Sn<sub>3</sub>Au<sub>3</sub>In (R-3)
functional: r²SCAN
theoretical energy gap: 0.00 eV

GaAl<sub>3</sub>Cd<sub>4</sub>As<sub>4</sub>S<sub>4</sub> (R3m)
functional: B1WC
theoretical energy gap: 1.90 eV

LaPdGa2Si (Imm2), (100) surface, 12.5 Å film
functional: optB88-vdW
theoretical energy gap: 0.00 eV

SrYGa4 (I-4m2)
functional: r2SCAN+SOC
theoretical energy gap: 0.00 eV

AuZr<sub>8</sub>(001) (I4/mmm), 8.4 Å thin film
functional: EV93
theoretical energy gap: 0.00 eV

Pb<sub>8</sub>Se<sub>3</sub>S<sub>3</sub> (C2/m)
functional: HISS
theoretical energy gap: 0.00 eV

BaMgGa3 (I-4m2), (100) surface, 6.8 Å film
functional: HISS
theoretical energy gap: 0.00 eV

ZnMn<sub>2</sub>O<sub>6</sub>(10-11) (P-31m), 11.9 Å thin film
functional: HSE
remark: doubtful
theoretical energy gap: 0.27 eV

Ba2AgSbO6 (I4/m), (100) surface, 11.2 Å film
functional: vdW-DF-cx
theoretical energy gap: 0.19 eV

BiSb<sub>5</sub>SeTe<sub>8</sub> (Cm), two-dimensional (2D) nanosheet, 2 ML
functional: HSEsol
theoretical energy gap: 0.74 eV

HfIn<sub>2</sub>SiO<sub>7</sub> (Cm)
functional: HSE
theoretical energy gap: 4.44 eV

SrCuGaN (P4/nmm)
functional: HSE
theoretical energy gap: 0.00 eV

Zr<sub>2</sub>N<sub>2</sub>Te(11-20) (P6<sub>3</sub>/mmc), 5.5 Å thin film
functional: HSE
theoretical energy gap: 1.42 eV

PtCo<sub>2</sub>Mo, (100) surface slab, t ≈ 7 Å, outermost Co atoms replaced with Rh
functional: GGA-PBEsol
theoretical energy gap: 0.00 eV

WTa<sub>5</sub>(110) (P4/mmm), 4.6 Å thin film
functional: HISS
theoretical energy gap: 0.00 eV

Sn<sub>2</sub>In<sub>3</sub>PtY<sub>3</sub>, (10-10) surface slab, thickness ≈ 13 Å, indices referred to the ordered cell, Si substituted for the outermost Sn
functional: HSE12s+SOC
theoretical energy gap: 0.00 eV

Pb<sub>2</sub>OF<sub>2</sub>(100) (P4<sub>2</sub>/nmc), 12.3 Å thin film
functional: r2SCAN+rVV10
theoretical energy gap: 3.60 eV

W<sub>2</sub>VGe<sub>3</sub>Si<sub>3</sub> (I4mm)
functional: GAM
theoretical energy gap: 0.00 eV

BeGeN2 (I-42d), (110) surface, 7.4 Å film
functional: HSE
theoretical energy gap: 3.15 eV
lab value: bulk BeGeN2 (Pmc21): band gap 4.9 eV (powder, diffuse reflectance)

TaFeSi (Pnma), (100) surface, 6.1 Å film
functional: HSE
theoretical energy gap: 0.00 eV

Bi<sub>3</sub>Au<sub>3</sub>Ba(0001) (P6<sub>3</sub>/m), 9.6 Å thin film
functional: HSE
theoretical energy gap: 0.00 eV

ZrIr2In (I4/mmm), (100) surface, 8.6 Å film
functional: GGA-PBEsol
theoretical energy gap: 0.00 eV

GaIn<sub>2</sub>BNP<sub>3</sub> (P1)
functional: HSE
theoretical energy gap: 0.78 eV

PdRbCsS<sub>2</sub>(010) (Imm2), 11.0 Å thin film
functional: mTASK
theoretical energy gap: 1.11 eV

AlAu<sub>6</sub>MgBa<sub>2</sub>, (11-20) surface slab, thickness ≈ 10 Å, indices referred to the ordered cell, Ag substituted for the outermost Au
functional: HSE
theoretical energy gap: 0.00 eV

MgScRhZn (F-43m)
functional: r²SCAN
theoretical energy gap: 0.00 eV

Mg<sub>2</sub>BaAs<sub>2</sub>(100) (I4/mmm), 8.6 Å thin film
functional: TASK
theoretical energy gap: 1.77 eV

CoPS(010) (P2<sub>1</sub>/c), 10.7 Å thin film
functional: SG4
remark: doubtful: the gap is so narrow that the bands may be crossed or inverted
theoretical energy gap: 0.11 eV
lab value: bulk CoPS (pyrite-type derivative, tetragonal): band gap 0.4 eV (298 K)

AlPt<sub>2</sub>MgCa(100) (I-4m2), 6.1 Å thin film
functional: HSE
theoretical energy gap: 0.00 eV

AlCdAgTe<sub>3</sub> (Cm)
functional: HISS+SOC
theoretical energy gap: 1.49 eV

SnCoTcTi(110) (F-43m), 8.7 Å thin film
functional: GGA-PBEsol
theoretical energy gap: 0.00 eV

CrMo<sub>4</sub>W<sub>4</sub>(001) (Fmmm), 13.2 Å thin film
functional: HSE
theoretical energy gap: 0.00 eV